Computed values

α-NaOH (space group Cmcm)
functional: AM05
volume per atom: 11 Å3/atom
expt.: NaOH (P21/m): volume 10.98 Å³/atom (diffraction)

YAgO2 (space group P-6m2, #187), starting from the P-6m2 structure
functional: GGA-PBEsol
remark: doubtful
DOS near EF (about ±0.2 eV): 0.128 states/eV per atom

PtNi3Ge2Si2 (space group Pm, #6)
functional: PET-OMat-S (machine-learned potential)
bulk modulus K: 144 GPa

PdAgCuSb (space group P3m1, #156)
functional: PET-OMAD-S (machine-learned potential)
ΔHf: 0.1 eV per atom

Ba2ScTaO6 (space group Amm2), +1% uniaxial strain along [010]
functional: GGA-PBE
remark: doubtful
directional harmonic mean hole mass ⟨1/mh*⟩⁻¹: 1.633 mₑ

Zn2Sn3O8 (space group C2/m, #12), at a pressure of 1.5 GPa
functional: GGA-PBEsol
remark: doubtful
directional harmonic mean hole mass ⟨1/mh*⟩⁻¹: 2.442 mₑ

ordered Mg0.5Zn0.5O (space group R3m, #160), (0001) biaxial strain, ε = -2.4%
functional: GGA-PBEsol
a: 3.157 Å
unit-cell edge length c: 15.99 Å
density: 4.392 g cm⁻³
mean nearest-neighbour distance: 1.951 Å
shortest Mg–X distance (X in the first shell): 1.941 Å
longest Mg–X distance (X = first-shell neighbor): 1.965 Å

CuGaW2O8 (space group P2, #3), (001) biaxial strain, ε = +1.5%
functional: GGA-PBEsol
longest W–X distance (X = first-shell neighbor): 2.051 Å
strain perpendicular to the (001) plane: -1.208 %

Li2MnN2 (space group P-3m1, #164)
functional: PW91
largest on-site spin moment: 2.790 Bohr magnetons

portlandite CaH2O2, (0001) biaxial strain, ε = +3%
functional: r²SCAN+D4
calculated minimum direct band gap: 4.672 eV

TaNbN2 (space group Pmm2), +1.5% shear strain between [100] and [001]
functional: GGA-PBEsol
mean nearest-neighbour distance: 2.197 Å
shortest N–X distance (X in the first shell): 2.186 Å
longest N–X distance (X = first-shell neighbor): 2.247 Å

hexagonal gadolinium sesquioxide, (0001) biaxial strain, ε = +2%
functional: PET-OMat-S (machine-learned potential)
E(ε) − E(0): 8.915 meV/atom
mean in-plane stress σ∥ (positive = tensile): 4.755 GPa

ordered CdS0.4Se0.4Te0.2 (space group I-4m2, #119)
functional: PBEsol+D3
volume per atom: 27 Å3/atom

CaZn2N2 (space group P2/m), on the lattice of SrZn2N2
functional: r2SCAN meta-GGA
calculated Eg: 0.0 eV
expt.: unstrained CaZn2N2 (trigonal, isostructural to CaMg2N2, P-3m1): band gap 1.92 eV (ceramic, 300 K, photoluminescence)

elemental selenium (space group P3121, #152), (0001) biaxial strain, ε = -0.75%
functional: PBE+D3(BJ)
a: 4.035 Å
unit-cell edge length c: 5.152 Å
density: 5.415 g cm⁻³
mean nearest-neighbour distance: 2.445 Å
shortest Se–X distance (X in the first shell): 2.445 Å
longest Se–X distance (X = first-shell neighbor): 2.445 Å
expt.: unstrained Se (grey, P3121): density 4.8 g/cm³ (298 K); unstrained Se (trigonal A8, P3121): a = 4.364, c = 4.959 Å (298 K)

TiNbRu2 (space group P4/mmm, #123)
functional: r2SCAN meta-GGA
ΔHf: -0.5 eV per atom

rhombohedral barium metatitanate (space group R3m, #160), -2.4% [1-100] uniaxial strain
functional: rigid-ion Morse (force field)
volume per atom: 13 Å3/atom
expt.: unstrained BaTiO3 (R3m): volume 12.84 Å³/atom (diffraction)

PbCdSeTe (space group R3m, #160)
functional: vdW-DF
volume per atom: 32 Å3/atom

Co3NiCu3Zn (space group P-6m2, #187), at a pressure of 2 GPa
functional: GGA-PBEsol
relative volume variation: -1.007 %

ordered Mg0.75Cd0.125Zn0.125Se (space group C2/m, #12)
functional: GGA-PBE
average Cd-site bond length (6 nearest neighbors): 2.820 Å

cassiterite (tin(IV) oxide)
functional: WC
remark: doubtful: it includes the strain energy of another functional's geometry
ΔHf: -1.8 eV per atom
expt.: formation enthalpy -580.7 kJ/mol (tetragonal, 298 K)

ordered CdSe0.5Te0.5 (space group Amm2, #38)
functional: MACE-MPA-0 (machine-learned potential)
volume per atom: 29 Å3/atom

WZ indium monophosphide
functional: BLYP
wavenumber of the lowest-lying optical phonon at the Brillouin zone centre (negative if imaginary): 54.14 cm⁻¹

PtRhAl4 (space group P4/mmm, #123)
functional: GGA-PBEsol
DOS near EF (about ±0.2 eV): 0.425 states/eV per atom